Simulation summary

- Zr-Mn-Rh compound Zr4MnRh3 (P4/mmm, tetragonal), (110) surface, 6.8-Å-thick slab: r2SCAN+rVV10 spin polarization around the Fermi energy -24.34 %, largest atomic spin magnetic moment 3.691 Bohr magnetons
- ordered In0.875Ga0.125Se, neutral In vacancy defect (site 1 of 3) in a sheet, simulation box of 32 atoms: r2SCAN (remark: doubtful) electron work function 5.4 eV
- Si2S3O (C2): HSE06 ρ_calc 2.244 g/cc, nearest-neighbor distance averaged over all atoms 1.876 Å, a-axis lattice constant 9.645 Å, b-axis lattice constant 5.689 Å, c 5.256 Å, β (conventional cell) 120.2 deg
- Mn-Ga compound MnGa (R-3m, rhombohedral): HSE06 (remark: doubtful: it includes the strain energy of another functional's geometry) formation enthalpy 0.0 eV/atom
- cesium lutetium silver chloride (Cs2LuAgCl6) (Fm-3m, cubic), neutral Lu vacancy defect, vs. pure elements, 40 atoms/cell: PBEsol (remark: doubtful) energy of formation 9.1 eV
- Mo2GaC MAX phase (P63/mmc), (10-10) surface, 5.3 Å film: HSE06 calculated E_gap 0.0 eV; vs experiment: bulk Mo2GaC (P63/mmc): band gap = 0 eV (a metal, no gap)
- rubidium calcium bromide (Rb4CaBr6) (R-3c, rhombohedral), neutral Rb vacancy defect (6-fold site), simulation box of 44 atoms: r2SCAN avg. 1NN radial relaxation around the defect (+ outward, − inward) 0.025 Å, largest displacement magnitude among host-lattice atoms 0.093 Å
- ordered GaTe0.5S2.5 (P1, triclinic): PBEsol static k value 13
- Ru-Rh-Co compound RuRhCo (P3m1, trigonal), neutral Ru antisite on the Co site, simulation box of 27 atoms: PBEsol avg. 1NN radial relaxation around the defect (+ outward, − inward) 0.013 Å, largest displacement magnitude among host-lattice atoms 0.014 Å
- copper oxide (Cu2O3) (Fdd2, orthorhombic), (110) surface, 11.2-Å-thick slab: r2SCAN VBM depth below vacuum 7.3 eV
- Y5Ag (P4/mmm): LDA N(E) within ~0.4 eV of EF 1.344 states/eV per atom
- HfZr2SnS8 (P3m1), Sb substituting for S (site 1 of 8), 1 in 24: LDA (remark: doubtful: the moment doesn't fit the electron count, so bands are partly filled on this k-mesh) total spin moment per cell 0.750 Bohr magnetons, largest atomic spin magnetic moment 0.116 Bohr magnetons
- Ru2CuAl3 (Pmma), (100) surface, 10.4 Å film: r2SCAN electron work function 4.8 eV
- calcium nickel germanide (CaNiGe) (P4/nmm, tetragonal), (100) surface, 6.2-Å-thick slab: SCAN+rVV10 N(E) within ~0.2 eV of EF 0.571 states/eV per atom
- Ba3VO5 (I4/mcm): r2SCAN largest atomic spin magnetic moment 0.758 Bohr magnetons
- Ba-Cu-Sn compound BaCuSn (C2/m, monoclinic): HSE06 calculated E_gap 0.0 eV